DFT results

## Cr3B4 (Immm)
optB86b-vdW results
net spin moment: 0.00 μB/atom

## hexagonal SrFe₁₂O₁₉ (P6₃/mmc, #194)
GGA-PBEsol results
remark: the same as without the splitting, since it is a metal in PBEsol
highest zone-center phonon frequency with LO-TO splitting: 694 cm⁻¹

## chalcopyrite CdGeP₂ (I4̄2d, #122)
r2SCAN meta-GGA results
cell volume per atom: 22.5 A^3/atom
experiment: volume = 22.15 Å³/atom (diffraction)

## HgF2 (Fm-3m)
r2SCAN0 results
cell volume per atom: 13.9 A^3/atom
experiment: volume = 14.17 Å³/atom (diffraction)

## cubic CoO (Fm3̄m, #225)
optB88-vdW results
Co spin moment: 2.33 Bohr magnetons
experiment: ordered moment = 3.8 μB (NaCl type, for Co, extrapolated to 0 K)

## AlB2-type TiB₂ (P6/mmm, #191)
GGA-PBE results
bulk modulus K: 253 GPa
experiment: bulk modulus = 256 GPa (hexagonal, from single-crystal elastic constants)

## Mn3Ta2O8 (I41/a)
r2SCAN meta-GGA results
remark: in its own antiferromagnetic order
net spin moment: 0.00 μB/atom

## chalcopyrite MnGeAs₂
GGA-PBE results
cell length a: 5.823 Å
lattice parameter c: 11.146 Å

## beta-NaFeO₂
revTPSS results
cell volume per atom: 13.6 A^3/atom
experiment: volume = 13.60 Å³/atom (diffraction)

## lillianite (Pb₃Bi₂S₆)
revPBE+D3 results
cell volume per atom: 25.2 A^3/atom
experiment: volume = 25.89 Å³/atom (diffraction)

## tetragonal BaCuSeF (P4/nmm, #129)
GGA-PBE results
formation energy: -2.03 eV atom⁻¹

## cubic CsSnCl3 (Pm-3m), on the r2SCAN+rVV10 structure
PBEsol-1/2 results
calculated band gap: 2.18 eV
experiment: band gap = 2.83 eV (cubic perovskite, powder, 300 K, UV-visible diffuse reflectance)

## ε-Cu₃Sn (Cmcm, #63)
optB86b-vdW results
cell volume per atom: 14.3 A^3/atom
experiment: volume = 14.29 Å³/atom (293 K, diffraction)

## monoclinic Bi₃FeMo₂O₁₂
PBE+D3 results
remark: D3 may have made this false
cell volume per atom: 13.9 A^3/atom

## NZP-type RbTi₂(PO₄)₃
RPBE results
elastic stiffness coefficient c33: 201 GPa
elastic stiffness coefficient c44: 69.9 GPa
elastic stiffness coefficient c66: 47.5 GPa

## monoclinic MgGa₂S₄ (C2/c, #15)
HSE06 hybrid DFT results
cell volume per atom: 21.3 A^3/atom
experiment: volume = 20.81 Å³/atom (diffraction)